At the GFN1-xTB (tight binding) level, tetragonal ordered Sn0.125Si0.875 (space group No. 115) (-1% biaxial strain in the (001) plane) shows an energy relative to the unstrained cell of 1.753 meV/atom and a mean in-plane stress, positive in tension of -1.184 GPa. According to WC, rock-salt BaO (space group No. 225) has a theoretical band gap of 1.94 eV. As measured, it has a band gap of 3.9 eV. At the PET-MAD-S 1.6 (machine-learned potential) level, NaScIn2Cl6 (space group R3) shows a bulk modulus of 17 GPa. At the PBEsol+U level, tetragonal GdCuMnGe2 (space group No. 119) (-2.4% biaxial strain in the (100) plane) shows a density of states within about 0.2 eV of the Fermi level of 0.519 states/eV per atom, a spin polarisation near the Fermi level of -26.09 % and a largest spin moment on one atom of 6.955 μB. According to rVV10, rhombohedral Bi2Te3 (-3% uniaxial strain along [11-20]) (remark: without LO-TO splitting) has a top optical phonon of 136 cm-1. Experimentally, unstrained Bi2Te3 (R-3m) has a highest zone-centre phonon of 132.1 cm⁻¹ (Raman). At the PBEsol+SOC level, tetragonal MoIr (space group No. 123) shows a theoretical band gap of 0.00 eV. When MoIr (Pmma) is measured, the band gap is 0 eV (a metal, no gap). At the r2SCAN level, ZrTi3S8 (space group R-3m) shows a bulk modulus of 51 GPa. At the r2SCAN level, tetragonal Mg2TaPt3 (space group No. 123) shows a resistivity from phonons at 300 K (in the basal plane) of 10.52 μΩ cm, a resistivity from phonons at 300 K (along c) of 9.582 μΩ cm, an electron-phonon coupling constant λ of 0.373 and an electrons' mean free path at 300 K of 16.18 nm.